LAK predicts that Hf7Mo in I4/mmm has a density of states within about 0.2 eV of the Fermi level of 1.487 states/eV per atom.

r²SCAN gives HgSbTe2 in Amm2 a computed band gap of 0.00 eV.

In experiments on RbYO2 (R-3m), a = 3.48, c = 19.5 Å (α-NaFeO2 type). GGA-PBEsol gives RbYO2 in R-3m a density of 5.121 g/cm³, a mean distance to the nearest neighbour of 2.447 Å, a lattice constant a of 3.462 Å, a lattice constant c of 19.34 Å and a mean distance from the Y site to its 6 nearest neighbours of 2.300 Å.

SevenNet-0 (machine-learned potential) gives Mg2GeSe4 in Fd-3m a shear modulus (Hill average) of 17.21 GPa, a Young's modulus (Hill average) of 47.17 GPa, an elastic constant C11 of 78.49 GPa, an elastic constant C12 of 51.64 GPa, an elastic constant C44 of 20.33 GPa and a Poisson's ratio (Hill average) of 0.370.

r²SCAN+rVV10 predicts that B3N2As in R32 has a shear modulus (Hill average) of 37.73 GPa, a Young's modulus (Hill average) of 92.85 GPa, an elastic constant C11 of 339.0 GPa, an elastic constant C12 of 45.02 GPa and an elastic constant C13 of 6.97 GPa.

mBEEF gives Ba2CuFeO3S in P4/nmm (-2.4% biaxial strain in the (100) plane) a magnetic moment of 0.62 μB/atom.

GGA-PBEsol gives Sr2ZrTaO6 in Fm-3m a Poisson's ratio (Hill average) of 0.301, a longitudinal speed of sound in a polycrystal of 6.582 km/s, a transverse speed of sound in a polycrystal of 3.509 km/s and an elastic Debye temperature of 490.0 K.

BEEF-vdW gives VTl2F4 in I4/mmm a magnetic moment of 0.43 μB/atom.

rVV10 predicts that LaScH2ClI3 in P3m1 has a volume of 25.4 Å³/atom.

In the lab, SnSe2 (P-3m1) shows a volume of 25.64 Å³/atom (diffraction). rev-vdW-DF2 predicts that tin diselenide (SnSe2) in R-3m has a volume of 26.9 Å³/atom.

GGA-PBEsol predicts that Ti3VNi4 in P4/mmm has a density of states within about 0.2 eV of the Fermi level of 1.350 states/eV per atom.

HSE gives Zr2AgNi3In2 in P-4m2 (+1.5% uniaxial strain along [001]) a density of states within about 0.2 eV of the Fermi level of 0.467 states/eV per atom, an energy relative to the unstrained cell of 0.922 meV/atom and a uniaxial stress, positive in tension of 1.148 GPa.